MACE-MPA-0 (machine-learned potential) run on Sn2GeSiO8 (space group P2/m), -1% biaxial strain in the (001) plane finished: volume per atom = 10.6 Å^3/atom
DFT-PBEsol run on La2Pd4Ga3Al3 (space group P6/mmm, no. 191) finished: volume per atom = 18.1 Å^3/atom
PET-OMat-S (machine-learned potential) run on Cu2Cd2N (space group P4/mmm) finished: volume per atom = 16.3 Å^3/atom
DFT-PBE run on rock-salt NbC finished: volume per atom = 11.3 Å^3/atom; vs observed: volume = 11.16 Å³/atom (diffraction)